Calculated properties

Calculations on an O atom (neighbours Zn at 1.93 Å (which has 4 O), In at 2.04 Å (5 O), In at 2.20 Å (6 O)) in a-InGaZnO (In:Ga:Zn = 1:2:1) (defect-free, melt-quenched sample 1, broadened by 1 eV, energy scale aligned to the experimental peak of ZnO) with LAK with a full core hole on r2SCAN geometries (remark: not checked against measurements; a learned potential made the glass) yield a cross section at the 1st of 2 maxima in the O K-edge NEXAFS spectrum of 1.06 Mb and an O K-edge absorption cross section at the 2nd of 2 peaks of 0.55 Mb.
With r2SCAN+rVV10, we obtain for h-BN-like GaN with 8.33% Dy substitution on the cation sublattice, layers constrained to be planar (stress-free, Ga44Dy4N48 SQS supercell, one configuration) (remark: not checked against measurements) an a of 3.364 Å and a c lattice parameter of 4.713 Å.
With PBEsol ΔSCF on r2SCAN geometries, we obtain for gallium on the zirconium site in monoclinic O2Zr (P2_1/c) (charge -1, atom: O with 3 Zr at 2.07 to 2.13 Å, 2.7 Å from the defect) (remark: such values missed their lab check) an O 1s XPS chemical shift vs. the equivalent site in the defect-free crystal of -0.71 eV and a ΔEB(O 1s) relative to the perfect-crystal O site average of -0.49 eV.
Calculations on free-standing monolayer 1H-MoS2 with one Mo vacancy (periodically repeated sheet, 80 atoms in the repeat unit) with HSE06+rVV10 on r2SCAN+rVV10 geometries yield an absolute HOMO level on the vacuum scale of -6.27 eV and an E_LUMO − E_vac of -5.38 eV.
Calculations on a single Cu adatom on 1L-WSe2 (before reaction with the surface) with rev-vdW-DF2 (remark: the same calculation in r2SCAN+rVV10 missed its lab check) yield an E_bind vs. free atom (> 0 if bound) of 1.01 eV.
Calculations on the reaction N-H* + Hf(MeCp)2Me2 → N-Hf(MeCp)2Me* + CH4 (Hf(MeCp)2Me2 = dimethylbis(methylcyclopentadienyl)hafnium) at a full inhibitor layer of acetic acid (bound by AcOH + NH2* → C2H3O2* + NH3; 4.3 per nm²), less one molecule per cell, on amorphous Si3N4 surface with 4.3 NH2 nm⁻² and 4.3 NH nm⁻² (1.16 nm² surface unit cell) with r2SCAN+rVV10 (remark: not checked against measurements; crowded by its periodic images; its edge-sharing tetrahedra may be unusually reactive; one patch of a glass that a learned potential made; the slab has a lower form) yield an ETS − EIS, with the adsorbed state as initial state (IS) of 1.90 eV.
With r2SCAN, we obtain for wurtzite-structure AlN containing 16.7 at.% calcium and 16.7 at.% zirconium relative to total cations ((0001) layer biaxially strained by -3%, one Al32Ca8Zr8N48 quasirandom cell, no configurational averaging) (remark: the same calculation in r2SCAN+rVV10 missed its lab check) an ion-clamped dielectric constant perpendicular to c of 5.10 and an ε∞ (E ∥ c) of 5.25.
With harmonic transition-state theory on optB88-vdW//rev-vdW-DF2, we obtain for the cleavage of adsorbed CH2NH2 into adsorbed CHNH2 and one H adatom on the Si-terminated (021) face of TiSi2 in the C49 structure (lattice constants ordered a < c < b) (remark: the same calculation in rev-vdW-DF2 missed its lab check on barriers) a log10 k_fwd (s⁻¹) at 200 °C of -0.2, a log10 k_fwd (s⁻¹) at 300 °C of 2.1, a log10 k_fwd (s⁻¹) at 400 °C of 3.8 and a log10 kb (s⁻¹ per site, unit coverages) at 300 °C of 5.4.
With HSE06-D3(BJ)//r2SCAN+rVV10, we obtain for the reaction tBuCOOH → O2CtBu* + H* (by O-H scission; tBuCOOH = pivalic acid) on amorphous HfO2 with 6.7 OH per nm² (1.19 nm² cell) (remark: not checked against measurements; one patch of a glass that a learned potential made; other bonds change too) a ΔE, separated reactants → adsorbed products of -1.72 eV.
Calculations on the band of the antisymmetric Ir-O stretch of O bonded to three Ir (8 modes per cell) on Ir(111), with a quarter layer of O in fcc hollows (2×2) (1.0 nm² supercell) with r2SCAN+rVV10 (remark: such values missed their lab check in r2SCAN+rVV10) yield an intensity-weighted average harmonic wavenumber of 412 cm⁻¹.
Calculations on an O vacancy with added NH near the interface of amorphous SiO2 on amorphous InGaZnO4 (1.3 Å into the a-InGaZnO4 from interface 1) with HSE06 (remark: one site in one model; not checked against measurements) yield an Eb (positive if bound) relative to an isolated NH radical at fixed charge 0 of 4.94 eV.
With HISS, we obtain for nitrogen incorporated in place of oxygen in an amorphous In-Zn-O network (In-to-Zn ratio of 1 to 2) (O site originally coordinated by three Zn at 1.92, 1.99 and 2.06 Å and one In at 2.28 Å) (remark: a learned potential made the glass; not checked against measurements, and a related check on crystals missed; one site in one model) a transition level (+/-) below Ec of 0.50 eV and a transition level (+/-) above Ev of 2.45 eV.
Calculations on gaseous InMe2Et (name: ethyldimethylindium) with binary-encounter-Bethe (BEB) theory on Hartree-Fock orbitals with an ωB97M-V threshold (remark: not checked against measurements) yield an ionization rate constant Kiz for Maxwellian electrons at Te = 2 eV of 5.1e-16 m³/s, an ionization rate constant Kiz for Maxwellian electrons at Te = 3 eV of 3.6e-15 m³/s, an ionization rate constant Kiz for Maxwellian electrons at Te = 5 eV of 2.2e-14 m³/s and an ionization rate constant Kiz for Maxwellian electrons at Te = 10 eV of 1.1e-13 m³/s.
Calculations on the reaction Mo(NH3)(Cp)* → Mo(Cp)* + NH3* on Mo/N-terminated β-Mo2N(001) with rev-vdW-DF2 yield a Mo-N bond length in the transition state (breaking bond) of 2.63 Å, a rigid-slab imaginary frequency at the first-order saddle point, given as a positive number of 111 cm⁻¹, a net Bader charge of the adsorbate at the transition state of -0.01 e and a ZPE(TS) − ZPE(reactant state) of -0.04 eV.
With rev-vdW-DF2, we obtain for the reaction Ru(tmm)* → Ru(CH2C(CH)CH2)* + H* on Ru(0001) (tmm: trimethylenemethane) (remark: this method puts whole depositions too far uphill) a ΔE_rxn (species adsorbed separately) of -0.40 eV.
Calculations on the etch step (*Si)2(*SiH)GeH + H(g) → (*Si)(*SiH)GeH2 + *Si• (H• breaking the Ge-Si back bond, from the Ge side) on Si0.5Ge0.5(100) (2×1) reconstruction with one H on each atom of the dimers (initial bond lengths at one Ge site: Ge–H 1.54 Å, Ge–Si 2.40, 2.41, 2.44 Å, cell area 1.22 nm²) with r2SCAN+rVV10 (remark: one random arrangement of the alloy) yield a ΔZPE of reaction (separated reactants → product) of 0.18 eV.
Calculations on the CH2CCHCCH2 adsorbate on the Al/Sc-terminated Al3Sc(111) facet with rev-vdW-DF2 (remark: this method missed its lab check) yield a formation energy referenced to gas-phase CH4 and H2 of 5.45 eV.
Calculations on Hf0.5Zr0.5O2, tetragonal, S.G. P42/nmc, 37.5% of cation sites occupied by Ce (stress-free, Ce12Hf10Zr10O64 SQS supercell, one configuration) with HSE06 (remark: not checked against measurements; the tetragonal cell is distorted, and is tetragonal only on average) yield a computed band gap (counting any defect levels) of 3.9 eV.
Calculations on an O atom (neighbours Ga at 1.81 Å (which has 4 O), Ga at 1.92 Å (5 O), In at 2.18 Å (6 O)) in amorphous In-Ga-Zn oxide (In:Ga:Zn = 2:2:1) (defect-free, quenched sample 1) with LAK ΔSCF on r2SCAN geometries (remark: not checked against measurements; a learned potential made the glass) yield a ΔBE(O 1s) relative to the O mean in the defect-free film of 0.23 eV.
Calculations on a vacancy of Zn next to interstitial H in wurtzite ZnO (P63mc) (charge +1, spin 1, about Cs symmetry, nucleus: Zn with 4 O at 1.94 to 2.02 Å, 2.02 Å from the atom with the most spin, mean of 2 alike) with DD-PBE0 on HSE06 geometries yield a zinc-67 nuclear quadrupole coupling constant (NQCC) of 18.7 MHz and a net spin within the atom's Voronoi cell of 0.010 electrons.
Calculations on the gas-phase ligand-exchange reaction WCl6 + Al(CH3)3 → W(CH3)Cl5 + Al(CH3)2Cl with ωB97X-D3(BJ) yield a R_W–Cl (reacting bond in reactant 1) of 2.27 Å, a Mayer bond order of the first reactant's reacting tungsten–chlorine bond of 1.17, a Hirshfeld charge of W in the first reactant of 0.57 e, a R_Al–C (reacting bond in reactant 2) of 1.96 Å, a BO_Mayer(Al–C) of the reacting bond in reactant 2 of 1.05 and an aluminum partial charge in reactant 2 (Hirshfeld scheme) of 0.59 e.
Calculations on L10 PdZn (P4/mmm) with RPBE yield a lattice constant a of 2.938 Å and a unit-cell parameter c of 3.450 Å. Experimentally, PdZn (P4/mmm) has a = 2.899, c = 3.346 Å (diffraction).
Calculations on slip on (010) with slip vector [100] in GePt (Pnma) (glide-plane interlayer distance 1.86 Å, b the shortest and c the longest cell axis) with r2SCAN (remark: not checked against measurements) yield a γus (normal relaxation only) of 1651 mJ/m², a normalised shear displacement at the peak of the γ-line, out-of-plane relaxation only of 0.38 and a peak restoring shear stress from the GSFE curve, normal-only relaxation of 12.41 GPa.
With ωB97M-V//ωB97X-D3(BJ), we obtain for the gas-phase dissociation Rh(hfac)(cod) → Rh(hfac) + cod (cod: 1,5-cyclooctadiene, hfac: hexafluoroacetylacetonato) (remark: not checked against measurements; a ground state's spin is unsure) a bond dissociation energy at 0 K of 3.59 eV.